Simulation summary

Ta$_{2}$SrBaO$_{6}$ (space group P4/mmm); DFT (PBEsol) (remark: doubtful); electronic DOS in a window of about ±0.2 eV centered on the Fermi energy: 0.234 states/eV per atom
rhombohedral barium metatitanate (space group R3m), pressure: 5 GPa; DFT (PBE); lattice parameter a: 5.670 Å; length of lattice vector c: 6.970 Å; crystal density: 5.987 g cm⁻³; mean nearest-neighbour distance: 2.067 Å; minimum distance from Ba to its nearest neighbors: 2.779 Å; longest Ba bond length in the first coordination shell: 2.907 Å; vs measured: BaTiO3 (R3m) at ambient pressure: a = 5.655, c = 6.953 Å (diffraction); BaTiO3 (phase not stated) at ambient pressure: density = 6.02 g/cm³ (with 0.45 wt% Fe2O3)
wurtzite aluminium nitride (space group P6$_{3}$mc), uniaxial [11$\bar{2}$0] strain of +3%, laterally clamped; DFT (PBEsol) (remark: without LO-TO splitting); maximum zone-center phonon frequency (no LO-TO splitting): 695 cm⁻¹; vs measured: AlN (F-43m): highest zone-centre phonon = 646 cm⁻¹ (film, infrared spectroscopic ellipsometry)
trilithium niobate (Li$_{3}$NbO$_{4}$) (space group Pnma); DFT (PBEsol); mean atomic volume: 11.6 Å3/atom; vs measured: Li3NbO4 (C2/m): volume = 9.48 Å³/atom (300 K, diffraction)
As$_{5}$P$_{3}$O$_{12}$ (space group P1); DFT-LDA; mean atomic volume: 13.5 Å3/atom
Cd4SSeTe2 (space group #156), +0.75% (0001) biaxial strain; MACE-MPA-0 (machine-learned potential); mean atomic volume: 32.8 Å3/atom
SiGe (space group Cm); Tersoff (force field); mean atomic volume: 21.3 Å3/atom
Bi$_{3}$Cu$_{2}$Au (space group P$\bar{3}$m1), lattice fixed to that of AuCu$_{2}$Sn$_{3}$; LDA (VWN); electronic DOS in a window of about ±0.4 eV centered on the Fermi energy: 0.384 states/eV per atom
Sn3SiO8 (space group P3m1); revPBE; electron band mass: 0.36 mₑ
GeSi3O8 (space group C2), +1.6% biaxial strain in the (001) plane; DFT-LDA; longest Si bond length in the first coordination shell: 1.619 Å; lattice strain Δd/d$_{0}$ of the (001) planes: 0.309 %
InCu$_{2}$Ag (space group F$\bar{4}$3m), pressure: 8 GPa; r2SCAN+SOC; electronic DOS in a window of about ±0.2 eV centered on the Fermi energy: 0.246 states/eV per atom; Fermi-surface average of v$_{F}$: 13.61 10⁵ m/s
PtZrS$_{3}$Se, sheet; HSE03; theoretical minimum vertical band gap: 1.926 eV